trigonal CdHgZn2S4 [P3m1] by HSE06@PBE → theoretical minimum direct band gap 1.811 eV
trigonal Mg2Sb3 [P-3m1], (11-20) surface plane, 4.8 Å thick layer by DFT-PBE → density of states within about 0.2 eV of the Fermi energy 0.644 states/eV per atom
cubic TaMnIrAl [F-43m], (110) surface plane, 8.5 Å thick layer by DFT-PBE (remark: doubtful) → theoretical bandgap energy 0.00 eV
rhombohedral elemental magnesium (Mg) [R-3m], (0001) surface plane, 13.0 Å thick layer by DFT-PBEsol → E_vac − E_F 3.77 eV [lab value: Mg (hcp, P63/mmc): work function = 3.84 eV ((0001) face)]
orthorhombic boron nitride (BN) [Fmm2], nanosheet, number of layers: 3 by DFT (LDA) → theoretical minimum direct band gap 4.061 eV [lab value: BN (hexagonal (layered), P63/mmc): smallest direct gap = 6.42 eV (film, 300 K, photocurrent excitation spectroscopy)]
hexagonal WMoSe4 [P-6m2], Ta replacing W (TaW), site fraction 1/4 by DFT-PBE (remark: doubtful: it includes the strain energy of another functional's geometry) → substitution energy -0.69 eV
GeTiO3, Sb replacing Ge (SbGe) in a sheet, doped with 25% antimony by DFT-PBEsol (remark: doubtful) → EA 3.41 eV
orthorhombic In2GaAsSb2 [Imm2], (100) surface plane, 8.9 Å thick layer by DFT-PBE → mean NN distance 2.625 Å, slab thickness between the outermost nuclei 7.480 Å, shortest interatomic distance d_min 2.488 Å